Ca2Au2Pb (P4/mbm); DFT (LDA); lattice parameter a 7.829 Å; c-axis length 3.768 Å; vs expt.: a = 8.038, c = 3.825 Å (293 K, diffraction)